First-principles data

compound, space group, experiment, theory, remark, volume [Å³/atom]
InSb, "R3̄m, no. 166", InSb (F-43m): volume 33.98 Å³/atom (diffraction), HSE06, -, 28
K₂LiSb, "R3m, no. 160", -, PBEsol, doubtful: two programs disagree under PBEsol, 32